According to DFT-PBEsol, Zn3CdGa2N2O4 [P1, no. 1] (uniaxially strained by +0.75% along [100]) has an average volume per atom of 12.4 Å^3/atom. At the GFN1-xTB (tight binding) level, the gallium aluminum phosphide GaAlP2 [C2/m, no. 12] shows an average volume per atom of 23.1 Å^3/atom. According to DFT (r2SCAN), In8AsPS4 [Amm2, no. 38] has an average volume per atom of 25.6 Å^3/atom. According to SCAN+rVV10, Ca2YSbO6 [Fm-3m] has an average volume per atom of 13.8 Å^3/atom. According to HSE06+D3, CSe2 [P4_2/mnm, no. 136] has an average volume per atom of 35.7 Å^3/atom. At the rVV10 level, Mo2CrS2Se4 [P3m1, no. 156] (remark: not the ground state; doubtful) shows an average volume per atom of 20.3 Å^3/atom. According to TM, the W-Pt compound W3Pt [Pm-3n, no. 223] ((001) biaxial strain, ε = +2%) has an average volume per atom of 16.1 Å^3/atom. At the DFT (LDA) level, HfSi2O6 [C2, no. 5] shows an average volume per atom of 14.7 Å^3/atom. According to DFT-PBEsol, the Nb-Pt-Zn compound NbPt6Zn [Cmmm, no. 65] has an average volume per atom of 14.9 Å^3/atom. As measured, unstrained KNbO3 (P4mm) has a volume of 12.98 Å³/atom (diffraction). At the hybrid DFT (HSE06) level, tetragonal KNbO3 ((110) biaxial strain, ε = -1%) shows an average volume per atom of 12.8 Å^3/atom. At the vdW-DF-cx level, AgBC4N4 [P-43m] (at 1.5 GPa) shows an average volume per atom of 18.3 Å^3/atom. According to SevenNet-l3i5 (machine-learned potential), HgZnSeTe [Pmn2_1, no. 31] has an average volume per atom of 29.8 Å^3/atom. At the DFT-PBEsol level, Hg2ZnSe2Te [I-4m2, no. 119] (remark: doubtful) shows an average volume per atom of 28.3 Å^3/atom. At the MS-PBEl level, the Np-Bi compound NpBi [Fm-3m, no. 225] shows an average volume per atom of 31.7 Å^3/atom. According to DFT-PBEsol, Na2SiSe3 [Cmc21] (-0.5% biaxial strain in the (001) plane) has an average volume per atom of 27.3 Å^3/atom. According to DFT (r2SCAN), the lithium chromium iron oxide Li4CrFe3O8 [P2/m, no. 10] ((001) biaxial strain, ε = -2.4%) has an average volume per atom of 8.7 Å^3/atom. In the lab, C6H3I3 (P212121) at ambient pressure shows a volume of 18.62 Å³/atom (161 K, diffraction). At the HSE06+D3 level, C6H3I3 [P212121] (at 4.5 GPa) shows an average volume per atom of 15.0 Å^3/atom. At the PET-OMat-S+D3(BJ) (machine-learned potential) level, InGa7Te2Se6 [P3m1, no. 156] ((0001) biaxial strain, ε = +2.4%) shows an average volume per atom of 27.3 Å^3/atom. According to DFT (r2SCAN), BaAgGa3 [I4mm] has an average volume per atom of 23.0 Å^3/atom. According to DFT (r2SCAN), W2SO5 [P4mm, no. 99] has an average volume per atom of 18.0 Å^3/atom. At the optB88-vdW level, CS2 [P4_2/mnm, no. 136] shows an average volume per atom of 26.2 Å^3/atom. According to DFT (r2SCAN), CaSnC2O6 [R-3, no. 148] has an average volume per atom of 13.2 Å^3/atom. At the DFT (r2SCAN) level, the vanadium silver selenide V6AgSe8 [R-3, no. 148] shows an average volume per atom of 19.2 Å^3/atom. According to DFT-PBEsol, the calcium iron lead carbide Ca2Fe2Pb2C [C2/m, no. 12] ((001) biaxial strain, ε = -1.5%) has an average volume per atom of 19.5 Å^3/atom.